With r2SCAN+rVV10, we obtain for SiO2 (silica) (I-42d) a net magnetic moment μ of 0.00 Bohr magnetons per atom.

Calculations on MgPt5Be4 (P4/mmm) with DFT-r2SCAN yield an elastic shear modulus of 99 GPa and an E of 255 GPa.

Calculations on VMn2Ge3 (Cmmm) with DFT-r2SCAN yield a bulk modulus of 89 GPa.

With DFT-r2SCAN, we obtain for the (113) facet of Pd8GaSn2 (P4/mmm) a surface energy γ of 1.28 J m⁻².

Calculations on SnPN3 (P2_1) with DFT-r2SCAN yield a net magnetic moment μ of 0.00 Bohr magnetons per atom.

Calculations on Be4Te3Se (P-43m) (temperature: 300) with r2SCAN+rVV10 yield a c-axis phonon thermal conductivity κph at T = 300 K (Boltzmann transport equation, r²SCAN meta-GGA) of 43.63 W/m-K.

Calculations on the (0001) facet of Ge2Te3 (P-31m) with DFT-r2SCAN yield a surface energy γ of 0.06 J m⁻².

With anisotropic Eliashberg theory in r2SCAN, we obtain for Ca3Al2Si2 (Immm) a superconducting transition temperature from anisotropic Eliashberg theory with the r2SCAN functional of 0.0 K.

With MPB, on r2SCAN with the gap of HSE06, we obtain for Bi4Ta2O11 (P-1) a minimum wavelength for anomalous GVD in a waveguide of 631 nm.

Calculations on Hf3ZrO8 (I-42m) with Miller's rule for second-harmonic generation (r2SCAN's χ⁽²⁾, scaled to HSE06's gap) yield a largest phase-matchable effective SHG coefficient at 1064 nm of 0.36 pm/V.

Calculations on orthorhombic lanthanum gallate (Pnma) with DFT-r2SCAN yield a κL along the highest-κ direction at 300 K (r2SCAN, BTE) of 5.45 W/m-K.

Calculations on Lu2CuO4 (I4/mmm) with r2SCAN+U yield a formation energy per atom of -2.97 eV per atom.

Calculations on the (010) surface of HgZn3Se4 (Pmn21) with DFT-r2SCAN yield an ionization energy of 5.81 eV.

With DFT-r2SCAN, we obtain for Ca3SbBO3 (P6_3/mmc) a calculated density of 3.43 g/cm³, a decomposition energy ΔEd (compound minus competing phases) of -42 meV/atom and a cohesive energy of the solid of 5.54 eV per atom.

With DD-r2SCANH with spin-orbit coupling, we obtain for SrGe2O5 (Cmce) a computed energy gap of 5.57 eV.

Calculations on Hf2NbIn (P4/mmm) with r2SCAN+rVV10, for the best-conducting or the mean polarisation (remark: above a zero of ε1 at 1.74 eV that is too damped to count) yield an energy of the lowest-lying plasmon mode for the most conducting or the mean polarization of 17.04 eV.

Calculations on Cu2InAlSe4 (I-4) with HSE06 with spin-orbit coupling, on the junction's k-mesh yield a computed bandgap of the junction crystal including SOC of 1.39 eV.

Calculations on the (11-22) facet of HfRhSn (P-62c) with DFT-r2SCAN yield a surface energy γ of 1.44 J m⁻².

Calculations on ScAl3N4 (Amm2) with DFT-r2SCAN yield a Debye-averaged speed of sound of 5.67 km s⁻¹, a maximum sound velocity over all directions of 10.58 km s⁻¹, a speed of the slowest acoustic mode in its slowest direction of 3.87 km s⁻¹, a polycrystalline acoustic impedance of 31.8 MRayl and a Cahill's glass limit of the phonon thermal conductivity at 300 K of 1.50 W/m-K.

Calculations on the (001) facet of HfZr4N (C2/c) with DFT-r2SCAN yield a work function of 3.17 eV.

With r2SCAN+U, we obtain for CoMnV4O12 (C2) a lowest zone-center optical phonon frequency of 75 1/cm.

Calculations on La2O2(O2) (C2/m) with Boltzmann equation in the hybrid HSE06 yield a relative coherence contribution to the lattice thermal conductivity at 300 K (BTE, HSE06) of 2.42 %, a max-to-min anisotropy ratio of the phonon thermal conductivity at 300 K from HSE06 BTE calculations of 1.55, a κL along the lowest-κ direction at 300 K (HSE06, BTE) of 5.94 W/m-K, an average phonon linewidth-to-frequency ratio at 300 K from the Boltzmann transport equation with HSE06 of 2.16 % and a HSE06 lattice thermal conductivity κ_lat at 300 K, averaged over x, y and z of 7.9 W/m-K.

With r2SCAN, intrinsic part, bands filled at 300 K, we obtain for Zr6ZnBi2 (P-62m) a σSH (r2SCAN, spin ∥ spin current) of 17 ħ/e S/cm and an intrinsic spin Hall conductivity calculated with r²SCAN of -53 ħ/e S/cm.

With DFT-r2SCAN, we obtain for FeIrO4 (P2/c) an elastic shear modulus of 91 GPa and an E of 236 GPa.

Calculations on Sr2As (R-3m) with r2SCAN+rVV10 (remark: the magnetic order is undecided) yield a net magnetic moment μ of 0.27 Bohr magnetons per atom.

With r2SCAN+U, we obtain for RaSrCu2O4 (P4/mmm) a maximum atomic magnetic moment μ_max of 0.52 μ_B, a μ_0M_s of 0.00 T and a ferromagnetic stabilization energy relative to the lowest competing magnetic order of -109 meV per magnetic atom.

With DFT-r2SCAN, we obtain for La2Zr2O7 (lanthanum zirconate) (C2/m) a bulk modulus of 99 GPa. As measured, La2Zr2O7 (Fd-3m) has a bulk modulus of 168 GPa (powder, synchrotron XRD in a diamond anvil cell).

Calculations on MnBO3 (C2/c) with Boltzmann equation in r2SCAN+U yield a κC/(κP + κC) at T = 300 K (r2SCAN+U phonon BTE) of 2.00 % and a mean relative phonon linewidth at 300 K (r2SCAN+U) of 1.0 %.

Calculations on HfAu3 (Pmmn) with the bands' velocities (r2SCAN, with PBEsol's spin-orbit correction) yield an unscreened plasma frequency (r2SCAN, spin-orbit corrected where applicable) of 4.54 eV.

Calculations on Y2Zn3 (Immm) with DFT-r2SCAN yield a net magnetic moment μ of 0.00 Bohr magnetons per atom.

With DFT-HSE06, we obtain for Ga2AlN3 (Imm2) a computed energy gap of 3.61 eV. Experimentally, Ga2AlN3 (alloy, P63mc) has a band gap of 4.09 eV (film, photoluminescence peak).

With Boltzmann equation in r2SCAN, we obtain for MgZn2S3 (Cmc2_1) a Wigner coherence term as a fraction of the total lattice thermal conductivity at 300 K (r2SCAN, Boltzmann transport) of 0.90 %, a lattice thermal conductivity anisotropy ratio κ_max/κ_min at 300 K (BTE, r2SCAN) of 1.16, a smallest eigenvalue of the κL tensor at 300 K (r2SCAN-BTE) of 14.48 W/m-K, a r2SCAN BTE mode-averaged phonon linewidth normalized by frequency at 300 K of 1.33 % and a directionally averaged lattice contribution to the thermal conductivity at 300 K (DFT, r2SCAN) of 15.6 W/m-K.